First-principles data

| Formula | Symmetry | System | Method | Remark | Maximum zone-center phonon frequency (no LO-TO splitting) [cm-1] | lab value |
|---|---|---|---|---|---|---|
| TlScTe2 | R-3m | - | PET-OMat-S (machine-learned potential) | without LO-TO splitting | 229 | - |
| NbMo2 | Fmmm | - | vdW-DF-cx | without LO-TO splitting | 240 | - |
| Co6ZnGeC2 | P4/mmm | - | MACE-MPA-0 (machine-learned potential) | without LO-TO splitting | 641 | - |
| LiI | Fm-3m | - | GGA-PBEsol | without LO-TO splitting | 161 | LiI (Fm-3m): highest zone-centre phonon = 144 cm⁻¹ (film, far-infrared transmission) |
| WMn3Co4P4 | Pm | - | SevenNet-0 (machine-learned potential) | without LO-TO splitting | 376 | - |
| ScGaAlN3 | Imm2 | - | SevenNet-l3i5 (machine-learned potential) | without LO-TO splitting | 627 | - |
| ordered AlP0.8As0.2 | I-4m2 | - | SevenNet-0 (machine-learned potential) | without LO-TO splitting | 422 | - |
| ordered BaHg0.5Zn0.5O2 | P4/mmm | +2% biaxial strain in the (001) plane | MACE-MPA-0 (machine-learned potential) | without LO-TO splitting | 601 | - |
| TaMo | Cmmm | +2.25% biaxial strain in the (100) plane | PET-OMat-S (machine-learned potential) | without LO-TO splitting | 192 | - |
| Pd6Li6Zn2SnGe | Fmm2 | - | PET-OMat-S (machine-learned potential) | without LO-TO splitting | 429 | - |
| Pb3Hf3Al2C2 | P-4m2 | - | PET-OMat-S (machine-learned potential) | without LO-TO splitting | 591 | - |
| ordered Hf0.5Ti0.5O2 | I-4m2 | -0.8% biaxial strain in the (001) plane | GGA-PBE | without LO-TO splitting | 679 | - |